ScKS2 (P6_3/mmc) / r²SCAN+rVV10 / heat of formation: -2.06 eV per atom
Zn2MgSe3 (Cmc2_1) / DD-r²SCANH with spin-orbit coupling / theoretical band gap: 3.36 eV
Li3Cd2In3 (R3m) / DFT-r2SCAN / heat of formation: -0.24 eV per atom
GaRuMoZr3 (P3m1) / DFT-r2SCAN / volumetric mass density: 8.21 g cm⁻³ / decomposition energy (negative if stable): 92 meV/atom / density of states at the Fermi energy: 0.45 per eV per atom
LaIrSi (P213) / DFT-r2SCAN / heat of formation: -1.10 eV per atom
hexagonal ReB2 / rev-vdW-DF2 / V/N: 9.1 Å³ per atom [expt.: volume = 9.08 Å³/atom (diffraction)]
Co4Ca2Ge3P (P4mm) / r²SCAN+rVV10 (remark: the magnetic order is undecided) / maximum local moment m_max: 0.54 Bohr magnetons / magnetization: 0.07 T / unsigned degree of spin polarisation at E_F: 20 % / E(lowest non-FM order) − E(FM): 0.0 meV per magnetic atom
InCd2CuSe4 (I-42m) / DFT-r2SCAN / theoretical minimum direct band gap: 0.29 eV [expt.: InCd2CuSe4 (alloy, F-43m): band gap = 1.05 eV]